First-principles data

We ran HSEsol on La₂Ir₃CuGa₄ in P4̄m2 (+1% biaxial strain in the (110) plane) and found that its volume is 18.5 Å³/atom.
When ScAgAlSn in Pmmm is calculated with GGA-PBEsol, the volume is 18.9 Å³/atom.
When CsRb₃Pb₂Sn₂ in Pm is calculated with PET-OMAD-S (machine-learned potential), the volume is 42.4 Å³/atom.
When C₁₄H₁₂Br₄ in P1̄ (at 1 GPa) is calculated with rVV10, the volume is 11.4 Å³/atom. Measurements on C14H12Br4 (P-1) at ambient pressure find a volume of 12.28 Å³/atom (100 K, diffraction).
We ran r2SCAN+D3(BJ) on Hf₂TiS₂Se₄ in P3m1 and found that its volume is 23.2 Å³/atom.
When CuInSe₂ in R3m is calculated with GGA-PBEsol, the volume is 24.0 Å³/atom. As measured, CuInSe2 (I-42d) has a volume of 24.29 Å³/atom (diffraction).
We ran GGA-PBEsol on Ca₃GeO in Imma (+1.5% uniaxial strain along [010]) and found that its volume is 20.6 Å³/atom. As measured, unstrained Ca3GeO (Pm-3m) has a volume of 21.14 Å³/atom (diffraction).
We ran PET-OMAD-S (machine-learned potential) on Sn3CGe2 in P-4m2 and found that its volume is 23.7 Å³/atom.
When SiO₂ in I4₁/amd (+1% uniaxial strain along [100]) is calculated with non-SCC DFTB (tight binding), the volume is 19.1 Å³/atom. As measured, unstrained SiO2 (P3221) has a volume of 12.54 Å³/atom (diffraction).
We ran EAM (force field) on WAl₅ in R32 (remark: doubtful: it relaxed to a cell whose proportions differ from the given one's by over 8%) and found that its volume is 17.0 Å³/atom.
We ran LDA on CBr₄ in I4̄2m and found that its volume is 26.1 Å³/atom. In the lab, CBr4 (C2/c) shows a volume of 31.88 Å³/atom (diffraction).
We ran GGA-PBEsol on In₃Al₂P₅ in C2/m and found that its volume is 18.6 Å³/atom.
We ran r²SCAN on Zr₃NiLiCuAl₃ in P6̄2c (at 12 GPa) and found that its volume is 15.2 Å³/atom.
When C₄H₆O₂Se₂ in P1̄ is calculated with rVV10, the volume is 11.4 Å³/atom.
We ran GGA-PBEsol on ZnBe₂S₃ in Cc and found that its volume is 15.8 Å³/atom.
We ran SG4 on AlP in P6₃/mmc and found that its volume is 19.2 Å³/atom.
We ran r²SCAN on Ag₂ZnGa₂S₅ in Cm (-1% biaxial strain in the (001) plane) and found that its volume is 20.9 Å³/atom.
When Nb₂W₅ in R3̄m (+1% biaxial strain in the (11-20) plane) is calculated with r²SCAN, the volume is 16.6 Å³/atom.
When Cs₂Li₄Ac₂BiSb₃ in Cm is calculated with PET-MAD-S 1.6 (machine-learned potential), the volume is 34.4 Å³/atom.
We ran GGA-PBEsol on mu-Nb6Co7 in R-3m (at 10 GPa) and found that its volume is 12.7 Å³/atom.
When ScTaPd₆ in Cmmm is calculated with GGA-PBEsol, the volume is 15.1 Å³/atom.
When Pb₂TiO₄ in I4/mmm (at 12 GPa) is calculated with GGA-PBEsol, the volume is 12.9 Å³/atom.
We ran rVV10 on C28H14Cl2N4 in P-1 (+1.5% biaxial strain in the (001) plane) and found that its volume is 10.8 Å³/atom. As measured, unstrained C28H14Cl2N4 (P-1) has a volume of 11.19 Å³/atom (274 K, diffraction).
When U₂Ni₂In in P4/mbm (+1.6% biaxial strain in the (001) plane) is calculated with LDA, the volume is 17.8 Å³/atom.
When scheelite-type CaMoO4 in I41/a (at 2 GPa) is calculated with PET-OMat-S (machine-learned potential), the volume is 13.1 Å³/atom. In experiments on CaMoO4 (I41/a) at ambient pressure, the volume is 12.99 Å³/atom (298 K, diffraction).
We ran MACE-MPA-0 (machine-learned potential) on RhPt₃Pd₂ in P4/mmm and found that its volume is 15.3 Å³/atom.
We ran GGA-PBEsol on HfCuGa₂ in Cmcm (at 8 GPa) and found that its volume is 14.6 Å³/atom.
When Na₂MgHgF₆ in R3 (R3 order with 77% unlike pairs) is calculated with PET-MAD-S 1.6 (machine-learned potential), the volume is 13.3 Å³/atom.
When C4H5N3Te in P-1 is calculated with r2SCAN+D3(BJ), the volume is 11.4 Å³/atom.
When La₄PtZn₂Pd in Pmm2 is calculated with GGA-PBEsol, the volume is 25.3 Å³/atom.
We ran PET-OMat-S (machine-learned potential) on Sc₄Ag₂InAl in R3̄m and found that its volume is 20.9 Å³/atom.
We ran SevenNet-l3i5+D3(BJ) (machine-learned potential) on LaYO₃ in R3̄ (R-3 order with 56% unlike pairs) and found that its volume is 15.9 Å³/atom.